DFT results

At the r²SCAN level, orthorhombic RhPtF5 in Imma shows a formation energy of -1.5 eV per atom.
At the r²SCAN level, NaCa2Cu2Si2 in Immm shows a density of 2.98 g/cm³, a cohesive energy of 3.31 eV/atom and a states at Fermi level of 0.446 per eV per atom.
At the VASP (PBE) level, the TiC/HfO2 (2.2 nm)/SiO2 (0.4 nm) gate stack with 1 Al in the cap plane, 3 vacancies in the oxygen plane, 4 vacancies in the contact plane and 3 O in the second plane shows a threshold voltage of 0.0272 V, a channel charge of 13.1 10¹²/cm² and an effective work function of 4.22 eV.
At the r²SCAN level, orthorhombic GaAcSi in Cmcm shows a formation energy of -0.7 eV per atom.
According to r²SCAN, NaBi3O4Br2 in Amm2 has a volume of 20 Å³ per atom.
According to r²SCAN, Li2ZrN2 in P-3m1 has a shear modulus of 122 GPa and a Young's modulus of 285 GPa.
According to r²SCAN+rVV10, β-TaON in P21/c has a volume of 11 Å³ per atom. Experiment gives it a volume of 10.66 Å³/atom (diffraction).
According to r²SCAN+rVV10, the spinel CdY2S4(111) surface has a surface energy of 0.9 J/m².
At the HSE06 level, As4XeKrO6 in P1 shows a calculated band gap of 5.6 eV.
According to r²SCAN+rVV10, hexagonal LiK2P in P63/mmc has a density of 1.80 g/cm³, an energy above competing phases of 46 meV/atom and a cohesive energy of 2.22 eV/atom.
According to r²SCAN, Si: silicon with 2 P added and 3 Si removed, in charge state +1, structure 023dbc has an energy from the start of -1.23 eV.
At the r²SCAN level, orthorhombic HgNi4B4 in Pmmn shows a density of 9.32 g/cm³, a cohesive energy of 5.00 eV/atom and a states at Fermi level of 0.301 per eV per atom.
According to r²SCAN, Nd2Os2SnC in Immm has a formation energy of -0.3 eV per atom.
At the PBE level, La3Si in I4/mmm shows a volume of 29 Å³ per atom.
According to r²SCAN+rVV10 with independent particles and HSE06's gap, at long wavelengths, rhombohedral ordered Mg0.25Cd0.75Cl2 in R-3m (gap: HSE06, wavelength: 589, thickness: 500) has a long-wave refractive index by independent particles of 1.81 and a long-wave birefringence by independent particles of 0.040.
At the r²SCAN+rVV10 level, monoclinic PoOBr2 in P21/m shows a magnetic moment of 0.0 μB per atom.
According to r²SCAN, NdTmSiO5 in P21/c has a volume of 13 Å³ per atom.
At the PBE level, the Si–Si dimer with its dangling bonds capped by –Br (left) and –OH (right) under an applied strain of +1.5% shows a strain and crowding energy of 0.01 eV per dimer and an ionisation energy of 4.93 eV.
According to ΔSCF with PBEsol, garnet-type {Ca8Y4}[Hf8](Al12)O48 doped with Ce has an emission energy of 2.765 eV.
According to r²SCAN, tetragonal RhNdSi3 in I4mm has a formation energy of -0.8 eV per atom.
At the DFT code (r²SCAN) level, Ti on 1-plane MgS on InP(110) shows an electron barrier of 0.285 eV.
At the PBE0 level, rhombohedral ZnSnF6 (zinc hexafluorostannate) in R-3 shows a formation energy of -2.6 eV per atom.
At the r²SCAN+rVV10 level, triclinic AlHF2 in P-1 shows a volume of 10 Å³ per atom.
At the r²SCAN+rVV10 level, hexagonal Cu4SrCsSi2 in P63/mmc shows a calculated band gap of 0.0 eV.